DFT results

With DFT-r2SCAN, we obtain for trisilver phosphate (Ag3PO4) [P-43n, No. 218] an a of 6.020 Å. In experiments on it, a = 6.004 Å (cubic, X-ray diffraction). Calculations on orthorhombic molybdenum hemicarbide with r2SCAN+D3 yield an a of 4.706 Å, a b-axis lattice constant of 6.031 Å and a length of lattice vector c of 5.192 Å. In the lab, it shows a = 4.737, b = 6.032, c = 5.202 Å (powder XRD, on the paper's own axes). Calculations on KAsSe2 [Cc] with rev-vdW-DF2 yield an a of 7.766 Å, a b-axis lattice constant of 10.439 Å, a length of lattice vector c of 12.725 Å and an angle between the a and c axes of 108.72 deg. With r2SCAN0, we obtain for D023 hafnium trialuminide an a of 3.969 Å and a length of lattice vector c of 17.046 Å. As measured, it has a = 3.988, c = 17.157 Å (diffraction). With r2SCAN+D3, we obtain for lanthanum oxytelluride (La2O2Te) [I4/mmm, No. 139] an a of 4.114 Å and a length of lattice vector c of 13.065 Å. Measurements on it find a = 4.123, c = 13.096 Å (X-ray diffraction). With vdW-DF-cx, we obtain for Pt2Al3 [P-3m1] an a of 4.210 Å and a length of lattice vector c of 5.204 Å. When it is measured, a = 4.207, c = 5.173 Å (Ni2Al3 type, powder XRD with LaB6 standard). Calculations on AlInP2 [I-42d, No. 122] with DFT-HSE06 yield an a of 5.685 Å and a length of lattice vector c of 11.323 Å. Calculations on L12-ordered PtFe3 with BEEF-vdW yield an a of 3.768 Å. Measurements on PtFe3 (Pm-3m) find a = 3.87 Å (diffraction). Calculations on calcite calcium carbonate [R-3c, No. 167] with vdW-DF-cx yield an a of 5.008 Å and a length of lattice vector c of 16.889 Å. As measured, CaCO3 (R-3c) has a = 4.989, c = 17.062 Å (calcite, 299 K, X-ray powder diffraction). With r2SCAN0, we obtain for KSbSe2 [P-1, No. 2] an a of 6.507 Å, a b-axis lattice constant of 6.522 Å, a length of lattice vector c of 12.457 Å, an interaxial angle alpha of 98.27 deg, an angle between the a and c axes of 99.03 deg and a unit cell angle ∠(a, b) of 102.69 deg. Calculations on D0a Ni3Nb with DFT (LDA) yield an a of 4.158 Å, a b-axis lattice constant of 4.998 Å and a length of lattice vector c of 4.455 Å. Measurements on Ni3Nb (Pmmn) find a = 4.26, b = 5.116, c = 4.565 Å (diffraction, on the paper's own axes). Calculations on Sc2Al [P63/mmc] with PBE0 yield an a of 4.888 Å and a length of lattice vector c of 6.153 Å. When it is measured, a = 4.888, c = 6.166 Å (Ni2In type, powder, X-ray diffraction).